{"formula": "Cu2GeTe2Se", "sg": "Cc", "xc": "r2SCAN meta-GGA", "volume per atom [Å3/atom]": 25.2}
{"formula": "(CH6N3)(N3O4)", "sg": "P-1", "expt.": "volume 9.70 Å³/atom (diffraction)", "xc": "r2SCAN+rVV10", "volume per atom [Å3/atom]": 8.9}
{"formula": "TiGeSi", "sg": "Fdd2", "xc": "r2SCAN meta-GGA", "volume per atom [Å3/atom]": 14.9}
{"formula": "PrMnO4", "sg": "I41/amd", "xc": "r2SCAN+U", "volume per atom [Å3/atom]": 14.6}
{"formula": "Heusler MgNi2In", "xc": "DFT (PBEsol)", "volume per atom [Å3/atom]": 14.2}
{"formula": "V2MoRe", "sg": "Fm-3m", "xc": "r2SCAN meta-GGA", "volume per atom [Å3/atom]": 14.0}
{"formula": "BaTl3", "sg": "P63/mmc", "xc": "revTPSS", "volume per atom [Å3/atom]": 32.2}
{"formula": "BaB2Se6", "sg": "Cmce", "expt.": "volume 24.85 Å³/atom (diffraction)", "xc": "HSE06+D3", "volume per atom [Å3/atom]": 23.6}
{"formula": "Ti6AuIn", "sg": "Pm-3", "xc": "r2SCAN meta-GGA", "volume per atom [Å3/atom]": 17.2}
{"formula": "LiCaAlN2", "sg": "P21/c", "xc": "r2SCAN meta-GGA", "volume per atom [Å3/atom]": 11.4}
{"formula": "Ti3Zn2Ga", "sg": "P4/mmm", "xc": "r2SCAN+rVV10", "volume per atom [Å3/atom]": 15.3}
{"formula": "SrZn2", "sg": "P6/mmm", "expt.": "SrZn2 (Imma): volume 24.28 Å³/atom (diffraction)", "xc": "r2SCAN meta-GGA", "volume per atom [Å3/atom]": 25.1}
{"formula": "Ag3F8", "sg": "P21/c", "expt.": "volume 13.71 Å³/atom (diffraction)", "xc": "r2SCAN meta-GGA", "volume per atom [Å3/atom]": 13.6}
{"formula": "Zn2SiSe4", "sg": "I-4", "xc": "r2SCAN meta-GGA", "volume per atom [Å3/atom]": 23.3}
{"formula": "Fe3(SO4)4·2H2O", "sg": "P21/c", "expt.": "volume 10.63 Å³/atom (diffraction)", "xc": "r2SCAN+U", "volume per atom [Å3/atom]": 10.7}
{"formula": "HfGe2", "sg": "Cmcm", "expt.": "volume 18.03 Å³/atom (diffraction)", "xc": "r2SCAN meta-GGA", "volume per atom [Å3/atom]": 17.8}
{"formula": "V2Mo2C3", "sg": "C2/m", "xc": "r2SCAN meta-GGA", "volume per atom [Å3/atom]": 10.6}
{"formula": "Nd2(CN2)3", "sg": "C2/m", "xc": "r2SCAN meta-GGA", "volume per atom [Å3/atom]": 14.2}
{"formula": "Be2Si2AsP3", "sg": "C2", "xc": "r2SCAN meta-GGA", "volume per atom [Å3/atom]": 17.2}
{"formula": "cotunnite-type SrH2", "expt.": "volume 14.93 Å³/atom (293 K, diffraction)", "xc": "r2SCAN meta-GGA", "volume per atom [Å3/atom]": 14.8}
{"formula": "CaCoF6", "sg": "P-1", "xc": "r2SCAN+U", "volume per atom [Å3/atom]": 13.1}
{"formula": "Sc5Bi4Se", "sg": "R-3m", "xc": "r2SCAN meta-GGA", "volume per atom [Å3/atom]": 25.7}
{"formula": "Sc3S4", "sg": "Cmmm", "xc": "r2SCAN meta-GGA", "volume per atom [Å3/atom]": 19.9}
{"formula": "La3BiO6", "sg": "R-3", "xc": "r2SCAN meta-GGA", "volume per atom [Å3/atom]": 18.1}